Calculated properties

Formula	Symmetry	System	expt.	Functional	Volume [Å³ per atom]
LiHfRhSi	F$\bar{4}$3m, cubic	-	-	LDA	13.9
BaVO2H	P4/mmm	-	-	SOGGA	12.0
beta-Bi$_2$Ti$_4$O$_{11}$	-	+2% biaxial strain parallel to (001)	unstrained Bi2Ti4O11 (C2/m): volume 12.24 Å³/atom (diffraction)	HSE	12.4
Zr$_3$Pd$_4$Bi$_2$As$_2$	I$\bar{4}$2m, tetragonal	-	-	HISS	21.8
rock-salt PbSe	Fm-3m	at 4 GPa	PbSe (Fm-3m) at ambient pressure: volume 28.67 Å³/atom (298 K, diffraction)	SCAN	27.2
GaTaO$_4$	C2/m, monoclinic	-	-	r²SCAN	12.4
In$_2$BC$_2$	I4/mmm, tetragonal	-	-	MS-B86bl	13.7
AgP$_2$	P2$_1$/c, monoclinic	-1% biaxial strain parallel to (100)	unstrained AgP2 (P21/c): volume 18.76 Å³/atom (diffraction)	PET-OMat-S (machine-learned potential)	18.9
WNi$_3$	Pm$\bar{3}$n, cubic	-	-	r²SCAN	11.8
Y$_2$InCu$_3$O$_6$	C2/m, monoclinic	4 GPa	-	r²SCAN	14.4
GaAl4P5	I-4	+1% biaxial strain in the (110) plane	-	GGA-PBEsol	20.6
ordered Mg$_{0.5}$Hg$_{0.5}$S	R$\bar{3}$m, rhombohedral	+1% biaxial strain parallel to (0001)	-	GGA-PBEsol	24.3